Computed values

Within SOGGA11-X, a neutral interstitial Li atom (Li_{i}) in Cr2F8MnZn [No. 12] (24-atom cell) (remark: not the ground state) is found to have a computed width of the largest electronic gap close to EF of 4.930 eV, a computed HOMO-LUMO energy gap ΔEHL of 4.930 eV, a net spin magnetic moment per cell of 25 μ_B and a largest local spin magnetic moment μ_spin of 4.660 μ_B. Within GW (G₀W₀@PBEsol), Pb substituting for Zr in c-Zr3N4 [I-43d] (1 in 12) is found to have a computed width of the largest electronic gap close to EF of 0.571 eV and a computed HOMO-LUMO energy gap ΔEHL of 0.571 eV. Experiment gives undoped Zr3N4 (cubic Th3P4 type, I-43d) a band gap of 1.6 eV (direct; spectroscopy combined with theory, soft X-ray spectroscopy). A P-for-Sn substitution (P_{Sn}) in O4Sn2Ti [No. 135] (1 in 8) was studied in r2SCAN+rVV10 (remark: doubtful: the cells may be in different spin or electronic states, so their differences needn't come from the stated change), where its computed width of the largest electronic gap close to EF equals 0.876 eV. As measured, undoped O4Sn2Ti (P42/mbc) has a band gap of 1.5 eV (powder, surface photovoltage spectroscopy). Tl substituting for In in AgInSe2 [R-3m] (1 in 7) was studied in HISS, where its computed width of the largest electronic gap close to EF equals 0.503 eV and its computed HOMO-LUMO energy gap ΔEHL equals 0.503 eV. In the lab, undoped AgInSe2 (chalcopyrite, I-42d) shows a band gap of 1.24 eV. A Ge-for-Sn substitution (Ge_{Sn}) in F8SnSr2 [No. 12] (1 in 4) was studied in r2SCAN+rVV10, where its computed width of the largest electronic gap close to EF equals 5.553 eV and its computed HOMO-LUMO energy gap ΔEHL equals 5.553 eV. As2Ga3P [No. 21] was studied in LDA, where its computed width of the largest electronic gap close to EF equals 0.733 eV and its computed HOMO-LUMO energy gap ΔEHL equals 0.733 eV. Neutral Zr on the Ba site (Zr_{Ba}) (site 2 of 2) in Ba3O9Ti2Zr [No. 164] (30-atom cell) was studied in DSH (remark: doubtful: the cell's symmetry or starting geometry may have kept it from a lower structure), where its computed width of the largest electronic gap close to EF equals 2.764 eV, its net spin magnetic moment per cell equals 2 μ_B and its largest local spin magnetic moment μ_spin equals 0.983 μ_B. Within LDA, a Li-for-Ag substitution (Li_{Ag}) in AgAlS2 [No. 156] (1 in 9) is found to have a computed width of the largest electronic gap close to EF of 1.774 eV and a computed HOMO-LUMO energy gap ΔEHL of 1.774 eV. Experimentally, undoped AgAlS2 (chalcopyrite, I-42d) has a band gap of 3.13 eV. A sheet of HfTiS2Se2 was studied in HSE12s, where its computed width of the largest electronic gap close to EF equals 0.956 eV and its computed HOMO-LUMO energy gap ΔEHL equals 0.956 eV. Within mBEEF, a neutral S-on-Te antisite (next to 1 Mg and 3 Zn) in MgZn3STe3 [Amm2] (32-atom cell) is found to have a computed width of the largest electronic gap close to EF of 1.100 eV and a computed HOMO-LUMO energy gap ΔEHL of 1.100 eV. Within r2SCAN+rVV10, Bi4GeSe7 [No. 164] is found to have a computed width of the largest electronic gap close to EF of 0.644 eV and a computed HOMO-LUMO energy gap ΔEHL of 0.644 eV. Al2Ga5Sb7 [No. 160] was studied in PBEsol (remark: doubtful: it relaxed to a cell whose proportions differ from the given one's by over 8%), where its computed width of the largest electronic gap close to EF equals 0.201 eV and its computed HOMO-LUMO energy gap ΔEHL equals 0.201 eV. Within HSE06, a vanadium-for-Si substitution (site 1 of 2) in O2Si [No. 15] (8.33% V) is found to have a computed width of the largest electronic gap close to EF of 2.956 eV, a computed HOMO-LUMO energy gap ΔEHL of 2.956 eV, a net spin magnetic moment per cell of 1 μ_B and a largest local spin magnetic moment μ_spin of 0.785 μ_B. Measurements on undoped O2Si (phase not stated) find a band gap of 9.0 eV (300 K). A neutral interstitial O atom (O_{i}) in AgF6Ti [No. 2] (32-atom cell) was studied in PBE0 (remark: doubtful), where its computed width of the largest electronic gap close to EF equals 3.077 eV. Cl6Fr2Ni [No. 225] was studied in rMS-RPBEl, where its computed width of the largest electronic gap close to EF equals 1.170 eV and its computed HOMO-LUMO energy gap ΔEHL equals 1.170 eV. A S-for-Se substitution (S_{Se}) in Ba3BrInSe4 [No. 69] (1 in 16) was studied in HSE06, where its computed width of the largest electronic gap close to EF equals 3.215 eV and its computed HOMO-LUMO energy gap ΔEHL equals 3.215 eV. GeH3K [No. 6] was studied in HSE06, where its computed width of the largest electronic gap close to EF equals 3.467 eV and its computed HOMO-LUMO energy gap ΔEHL equals 3.467 eV. A neutral O interstitial in YSO [Cmce] (36-atom cell) was studied in r2SCAN, where its computed width of the largest electronic gap close to EF equals 1.666 eV and its computed HOMO-LUMO energy gap ΔEHL equals 1.666 eV. Within LDA, As substituting for W in ZnWO4 [P2/c] (1 in 4) is found to have a computed width of the largest electronic gap close to EF of 2.389 eV and a computed HOMO-LUMO energy gap ΔEHL of 0.000 eV. A neutral H vacancy defect (Vac_{H}) in HInS [No. 2] (24-atom cell) was studied in DD-r2SCANH, where its computed width of the largest electronic gap close to EF equals 2.872 eV, its computed HOMO-LUMO energy gap ΔEHL equals 2.872 eV and its net spin magnetic moment per cell equals 1 μ_B. Within HSE06, a Re-for-Cd substitution (Re_{Cd}) in chalcopyrite CdP2Sn [No. 122] (1 in 10) is found to have a computed width of the largest electronic gap close to EF of 0.736 eV, a computed HOMO-LUMO energy gap ΔEHL of 0.000 eV and a largest local spin magnetic moment μ_spin of 0.249 μ_B. Experiment gives undoped CdP2Sn (I-42d) a band gap of 1.17 eV. A Ti-for-In substitution (Ti_{In}) (site 1 of 2) in Al3In4N7 [No. 119] (12.5% Ti) was studied in HSE06, where its computed width of the largest electronic gap close to EF equals 1.982 eV and its computed HOMO-LUMO energy gap ΔEHL equals 0.000 eV. Within CAM-B3LYP, a neutral Ta vacancy defect (Vac_{Ta}) in O6ScTaZr [No. 102] (36-atom cell) (remark: doubtful) is found to have a computed width of the largest electronic gap close to EF of 4.773 eV. Within HISS, a Sn-for-Ta substitution (Sn_{Ta}) in CuO6Ta2 [No. 71] (1 in 8) (remark: doubtful) is found to have a computed width of the largest electronic gap close to EF of 2.436 eV. Experimentally, undoped CuO6Ta2 (phase not stated) has a band gap of 2.4 eV (approximate). A two-dimensional crystal of S7SeZr4 was studied in PBEsol, where its computed width of the largest electronic gap close to EF equals 0.857 eV and its computed HOMO-LUMO energy gap ΔEHL equals 0.857 eV. Within LDA, 1T-Se2Sn is found to have a computed width of the largest electronic gap close to EF of 0.517 eV and a computed HOMO-LUMO energy gap ΔEHL of 0.517 eV. As measured, Se2Sn (P-3m1) has a band gap of 1.02 eV. Hg substituting for Tl in CsTlTe [P3m1] (1 in 9) was studied in HSE06, where its computed width of the largest electronic gap close to EF equals 0.539 eV, its computed HOMO-LUMO energy gap ΔEHL equals 0.472 eV, its net spin magnetic moment per cell equals 1 μ_B and its largest local spin magnetic moment μ_spin equals 0.207 μ_B. Neutral W on the Mo site (W_{Mo}) in MoS8W3 [No. 187] (48-atom cell) was studied in r2SCAN+rVV10, where its computed width of the largest electronic gap close to EF equals 0.992 eV and its computed HOMO-LUMO energy gap ΔEHL equals 0.992 eV. Experimentally, Mo0.25W0.75S2 (alloy, P63/mmc) has an optical gap of 1.9 eV (1 layer, reflectance contrast at room temperature). Within HISS, a Sb-for-Pb substitution (Sb_{Pb}) in H6IrNaPb [No. 216] (1 in 4) is found to have a computed width of the largest electronic gap close to EF of 1.490 eV, a computed HOMO-LUMO energy gap ΔEHL of 1.105 eV, a net spin magnetic moment per cell of 1 μ_B and a largest local spin magnetic moment μ_spin of 0.250 μ_B. Within B3LYP, neutral interstitial Sn (Sn_{i}) in CdSe2Sn [No. 2] (24-atom cell) is found to have a computed width of the largest electronic gap close to EF of 0.810 eV and a computed HOMO-LUMO energy gap ΔEHL of 0.810 eV. Within DD-RSH-CAM, Pb substituting for Al (site 1 of 2) in SrAl4O7 [C2/c] (1 in 16) (remark: doubtful) is found to have a computed width of the largest electronic gap close to EF of 3.930 eV. In experiments on SrAl4O7 (C2/c), the optical gap is 5.11 eV (powder, doped with 15% Dy3+, combustion synthesis, UV absorption). Within HSE06, S substituting for Se in a sheet of BiSeBr (1 in 12) is found to have a computed width of the largest electronic gap close to EF of 2.275 eV and a computed HOMO-LUMO energy gap ΔEHL of 2.275 eV.